According to LDA, a neutral vacancy on the nitrogen sublattice (next to 2 Si) in rhombohedral Zr₃Si₃N₈ in R3, rhombohedral (28-site supercell, all Δμ = 0 relative to the elemental phases) (remark: doubtful: it includes the strain energy of another functional's geometry) has a defect formation energy of 4.6 eV.

At the RPBE level, neutral hydrogen in an interstitial position in rhombohedral Li₂TaNbO₆ in R3, rhombohedral (40 atoms/cell) shows a computed widest gap near the Fermi level of 3.121 eV and a computed gap between filled and empty levels of 0.000 eV.

According to PBE, cubic Sc in Fm-3m, cubic (remark: doubtful: the k-mesh, or the interpolation on it, may be too coarse) has a density of states within about 0.4 eV of the Fermi level of 1.782 states/eV per atom.

At the PBE level, the (001) orthorhombic AuCuSn₂ surface in Pnnm, orthorhombic (6.6 Å slab) shows a work function of 4.4 eV.

At the GW (G0W0@PBE) level, monoclinic Ga₄Al₂P₃SbAs₂ in Cm, monoclinic shows a computed band gap of 1.3 eV.

At the PBEsol level, a neutral nickel antisite on the aluminum site (next to 5 Al, 4 Ni and 4 Pt) in tetragonal IrPtNiAl₃ in P4mm, tetragonal (24 atoms/cell) shows a density of states within about 0.4 eV of the Fermi level of 0.414 states/eV per atom.

At the revPBE level, monoclinic CsRb₃O₄ in C2, monoclinic (remark: doubtful: it includes the strain energy of another functional's geometry) shows an energy of mixing from CsO and RbO in the Immm structure of 3.161 meV/atom.

According to PET-OMat-S (machine-learned potential), the (010) monoclinic Ge₅SSe₂Te₂ surface in Cm, monoclinic (6.0 Å slab) (remark: doubtful: the cell's symmetry or starting geometry may have kept it from a lower structure) has a surface energy of 0.3 J/m2.

According to HSE06@PBE, HfO2 in P42/nmc has a computed smallest direct gap of 6.435 eV. In the lab, HfO2 (phase not stated) shows a smallest direct gap of 5.9 eV.

According to MACE-MPA-0 (machine-learned potential), tetragonal Na₄Zn₄SiCSe₂ in I4mm, tetragonal has a volume of 21 Å³/atom.

At the HSE06 level, cubic ZnCr₂Se₄ in Fd-3m, cubic shows a net moment of 0.9 μB/atom. In experiments on ZnCr2Se4 (Fd-3m), the saturation moment per atom is 0.8571 μB (spinel, 2 K, magnetisation).

At the PBE level, a 2D slab of TiSnSe₄ shows a mean distance to the nearest neighbour of 2.616 Å, a height between the outermost atoms of 3.159 Å, a lattice constant a of 3.647 Å, a lattice constant b of 6.639 Å and a mean distance from Se to its 3 nearest neighbours of 2.667 Å.

At the r2SCAN level, the (010) orthorhombic Al₂O₃ surface in Pnnm, orthorhombic (9.7 Å slab) shows an ionization energy of 7.8 eV.

At the HSE06@PBE level, the (110) alpha-cristobalite GaPO₄ surface (9.7 Å slab) shows an ionization energy of 9.4 eV.

At the LDA level, the (010) monoclinic InScAl₂O₆ surface in P2₁/c, monoclinic (10.3 Å slab) (remark: doubtful: it includes the strain energy of another functional's geometry) shows a surface energy of 1.0 J/m2.

At the MACE-MPA-0 (machine-learned potential) level, YSc4N5 in C2/m shows a bulk modulus of 179 GPa.

According to PBEsol, the (11-20) surface of Hf2ZrCN in R3m (6.5 Å film) has a density of states within about 0.2 eV of the Fermi level of 0.809 states/eV per atom.

According to r2SCAN+D3(BJ)-ATM+SOC, tetragonal SrCaHgSn in I-4m2, tetragonal has a volume of 30 Å³/atom.

According to HSE06@PBE, a nitrogen dopant on an oxygen site in alpha-quartz SiO₂ (5.56% N doping) has a computed widest gap near the Fermi level of 3.722 eV, a computed gap between filled and empty levels of 2.883 eV, a net spin moment of the cell of 1 μB and a largest spin moment on one atom of 0.283 μB. In the lab, undoped SiO2 (quartz, P3121) shows a band gap of 9.0 eV (approximate).

At the PBE level, the (110) CdTe surface (4.7 Å slab) shows a surface energy of 0.2 J/m2.

At the PBE level, a neutral tin antisite on the selenium site in rhombohedral PbSnSSe in R3m, rhombohedral (28-site supercell, all Δμ = 0 relative to the elemental phases) shows a defect formation energy of 2.0 eV.

According to PBEsol, the (11-20) rhombohedral CoNiSi₄ surface in R-3m, rhombohedral (5.7 Å slab) has a work function of 4.9 eV.

According to r2SCAN+D3(BJ)-ATM, the (10-10) surface of wurtzite InN in P63mc (15.3 Å film) has a surface energy of 1.6 J/m2.

At the PET-OMAD-S (machine-learned potential) level, a sheet of PbAs2Se2Te2 in R-3m (1 layer) (remark: doubtful: it includes the strain energy of another functional's geometry) shows an energy of formation of -0.1 eV/atom.

According to PBE+D3(BJ), a 2D slab of 1T-TaS₂ in P-3m1, trigonal (2 monolayers) has a mean distance to the nearest neighbour of 2.467 Å, a height between the outermost atoms of 8.884 Å and a mean spacing of the layers of 5.792 Å.

According to MACE-MPA-0 (machine-learned potential), orthorhombic HfZrTi₂O₈ in Imm2, orthorhombic has a volume of 12 Å³/atom.

According to MACE-MPA-0 (machine-learned potential), a neutral vacancy on the boron sublattice in w-BN in P6₃mc, hexagonal (+1.5% biaxial (0001) strain, 36-atom supercell, B-rich conditions) has a defect formation energy of 4.5 eV.

At the PBEsol level, the (11-20) rhombohedral CsRbClI surface in R3m, rhombohedral (5.1 Å slab) shows an electron affinity of 1.5 eV.

According to HSEsol, monoclinic Sc₄SeTe₅ in Cm, monoclinic has a computed smallest direct gap of 0.984 eV.

At the PBEsol level, GaP shows a lattice constant a of 5.437 Å, a density of 4.160 g/cm³, a mean distance to the nearest neighbour of 2.354 Å and a mean distance from Ga to its 4 nearest neighbours of 2.354 Å. In experiments on it, a = 5.45 Å (300 K) and the density is 4.13 g/cm³ (zincblende, 300 K).

At the LDA level, F substituting for O (next to 1 In) in Ba3In2O6 in I4/mmm (16.7% F) (remark: doubtful) shows a net spin moment of the cell of 0.000 μB and a largest spin moment on one atom of 0.000 μB.

At the LDA level, a neutral N interstitial in Y3Pd4 in R-3 (28-atom cell, Y-rich) (remark: doubtful: it includes the strain energy of another functional's geometry) shows a defect formation energy of -1.2 eV.